| Formula | Space group | Case | Functional | Result | lab value |
|---|---|---|---|---|---|
| CaLu2O4 | Fd-3m | - | TPSS | effective mass of electrons 0.38 m_e | - |
| CoFe2Si | Fm-3m | - | BEEF-vdW | maximum atom-resolved spin moment 1.727 μ_B | - |
| CoPtAg2Al4 | P4mm | - | HSE03 | density of states within about 0.2 eV of the Fermi energy 0.222 states/eV per atom; spin polarization near the Fermi level -1.92 %; maximum atom-resolved spin moment 1.282 μ_B | - |
| TlCuSe | P63/mmc | - | PBEsol | ΔH_f -0.21 eV per atom | TlCuSe (P4/nmm): formation enthalpy -80.5 kJ/mol (298 K, EMF) |
| Au2GeSe3 | Cmc21 | - | HSE06+D3(BJ) | computed smallest direct gap 1.887 eV | - |
| Sc2Co3Si | P63/mmc | - | r²SCAN | crystal density 6.140 g/cm3; average nearest-neighbor distance 2.477 angstrom; unit cell dimension a 4.982 angstrom; average of the 16 shortest interatomic distances from the Sc site 2.865 angstrom | a = 4.945, c = 7.91 Å (diffraction) |
| CrCo2PdN | P4/mmm | - | PBEsol+SOC | density of states within about 0.2 eV of the Fermi energy 1.139 states/eV per atom; maximum atom-resolved spin moment 1.683 μ_B; maximum absolute m_orb over all atomic sites 0.023 μ_B | - |
| YGaB2O6 | R-3 | - | r²SCAN | cell volume per atom 10.2 Å³/atom | - |
| CdZnO2 | P3m1 | [1-100] axis strained uniaxially by +1% | MACE-MPA-0 (machine-learned potential) | cell volume per atom 14.6 Å³/atom | - |
| Cd6Rh2Pt | P-3m1 | - | r²SCAN | ΔH_f -0.15 eV per atom | - |
| Mn4GaAlN2 | P-6m2 | - | HSE06 | net magnetic moment μ 1.53 Bohr magnetons per atom | - |
| Fe2PtNiN | P4/mmm | at 15 GPa | PBEsol | computed band gap E_g 0.00 eV | - |